Al2BAs3 [P3m1], at 3 GPa by r²SCAN => change in volume -3.254 %
ZnRh2O4 [Fd-3m] by r²SCAN => energy of formation -1.14 eV per atom
ScLaYAg [P4mm] by HSE => calculated band gap 0.00 eV
β-cristobalite-type germanium oxide [I-42d] by GGA-PBEsol => volume 16.1 Å³ per atom [experiment: GeO2 (P42/mnm): volume = 9.26 Å³/atom (diffraction)]
RbAg2YCl6 [R-3] by G0W0+BSE => binding energy of the lowest direct exciton 1.291 eV, energy of the lowest bright exciton 4.832 eV, refractive index at 589 nm with excitons 1.722
PdNiTe4 [P2/m] by rVV10 (remark: without LO-TO splitting) => top optical phonon 198 cm⁻¹
AsF3 [Cmcm] by G0W0+BSE => binding energy of the lowest direct exciton 1.211 eV, energy of the lowest bright exciton 6.190 eV, refractive index at 589 nm with excitons 1.700
ordered Ba0.25Ca0.75Te [Pm-3m], constrained to the BaSr3Te4 lattice by r²SCAN => mean distance to the nearest neighbour 3.405 Å, mean distance from the Ca site to its 6 nearest neighbours 3.405 Å